Calculated properties

When Ge₆SnSe₈ (R3̄) (strained +1.2% in shear between [11̄00] and [0001]) is calculated with r2SCAN+rVV10, the mean nearest-neighbour distance is 2.538 Å, the minimum first-shell coordination distance d_min of Sn is 2.723 Å and the distance from Sn to its farthest first-shell neighbor is 2.726 Å.

When WCu₄ (R3̄m) is calculated with PET-OMat-S (machine-learned potential), the formation energy from the elements is 0.20 eV/atom.

We ran r²SCAN on Sc₃Au₂Ga (P4/mmm) and found that its formation energy from the elements is -0.81 eV/atom.

We ran BEEF-vdW on WN₂ (R3̄m) and found that its C13 is 257.5 GPa, its C33 is 400.6 GPa, its C44 is 144.4 GPa, its νH is 0.404, its longitudinal sound velocity vl (polycrystalline) is 5.737 km/s and its polycrystalline transverse sound velocity is 2.308 km/s.

We ran SevenNet-l3i5 (machine-learned potential) on Fe3Pt2Ni (P3m1) (remark: without LO-TO splitting) and found that its highest phonon wavenumber at q = 0 (without LO–TO splitting) is 400 1/cm.

When In₂Al₄As₃Bi₃ (P3m1) (lattice parameters set to In₂Al₄As₃Sb₃ values) is calculated with GGA-PBEsol, the C44 is 20.20 GPa, the νH is 0.324, the longitudinal sound velocity vl (polycrystalline) is 3.996 km/s, the polycrystalline transverse sound velocity is 2.041 km/s and the ΘD (elastic) is 225.2 K.

We ran r²SCAN on B2 NiTi and found that its formation energy from the elements is -0.33 eV/atom. Experiment gives NiTi (Pm-3m) a formation enthalpy of -15.9 kcal/mol (CsCl type, 298 K).

When C₂H₁₂N₁₂O₄ (C2/c) (at 1 GPa) is calculated with PET-MAD-S 1.6+D3(BJ) (machine-learned potential), the V/N is 8.6 Å3/atom. Experimentally, C2H12N12O4 (C2/c) at ambient pressure has a volume of 9.21 Å³/atom (173 K, diffraction).